DFT results

* tantalum metal (Ta) (Im-3m): MACE-MPA-0 (machine-learned potential) mean atomic volume 18.3 A^3/atom [measured: volume = 18.01 Å³/atom (diffraction)]